DFT results

r2SCAN+U gives Li4AlSbO6 (space group C2) a net moment of 0.00 μB per atom.
DFT (PBE) gives ScAl3C3 (space group P63/mmc, No. 194) a shear modulus of 137.7 GPa and a Young's modulus of 324 GPa.
DFT (PBE) predicts that Sr2As2Te (space group I4/mmm) has an energy of formation of -1.04 eV per atom.
DFT (PBE) predicts that KSnAs (space group P63mc, No. 186) has a volume of 32.7 Å³ per atom. Experiment gives KSnAs (P63mc) a volume of 31.13 Å³/atom (diffraction).